HSE06 hybrid DFT predicts that a substitutional tungsten impurity at the zirconium site (site 1 of 3) in Zr5Ti3N8 (P4/mmm) (20% W) has a density of states N(E) averaged over approximately E_F ± 0.4 eV of 0.328 states/eV per atom.
vdW-DF3-opt1 gives Ba3In2O6 (I4/mmm) a computed largest energy gap near the Fermi level of 0.859 eV and a computed HOMO-LUMO gap of 0.859 eV. As measured, it has a band gap of 2.8 eV (tetragonal, powder).
r2SCAN meta-GGA predicts that a neutral missing ruthenium atom (next to 4 Al, 2 Nb and 2 Ti) in TiNb2Ru6Al3 (I4/mmm) (24-atom cell) has a density of states N(E) averaged over approximately E_F ± 0.4 eV of 0.327 states/eV per atom.
HISS gives Hg2Zn3Se2Te3 (11-20) (R3m) (8.6 Å film) an IP of 6.07 eV.
HISS gives ZrSSe (P2/m) a computed smallest direct gap of 1.718 eV and a direction-averaged hole mass m_h (harmonic mean) of 0.319 m₀.
DFT-LDA gives Y3ScAg2 (101) (P4/mmm) (17.0 Å film) (remark: doubtful: it includes the strain energy of another functional's geometry) a surface formation energy of 1.35 J/m².
HSE06 hybrid DFT gives ThPtAl (P-62m) (remark: doubtful: it includes the strain energy of another functional's geometry) a formation energy from the elements of -1.25 eV/atom.
DFT (PBEsol) predicts that a neutral Ar interstitial in TaSe4 (C2/c) (30-atom cell) has a density of states N(E) averaged over approximately E_F ± 0.4 eV of 0.255 states/eV per atom.
DFT (PBEsol) predicts that LiCa5Zn5Sn (Imm2) has a formation energy from the elements of -0.26 eV/atom.
HSE06 hybrid DFT predicts that a substitutional platinum impurity at the palladium site (site 2 of 3) in Zr3Pd4 (R-3) (1 in 16) has an energy of substitution of -0.61 eV.
DFT (PBEsol) predicts that a substitutional selenium impurity at the phosphorus site (site 2 of 2) in Hg2Ge2P3As (C2) (1 in 12) (remark: doubtful) has an energy of substitution of 0.02 eV.
r2SCAN+SOC predicts that BaPd2SnSb (100) (P4/nmm) (9.3 Å film) (remark: doubtful: it includes the strain energy of another functional's geometry) has a surface formation energy of 0.76 J/m².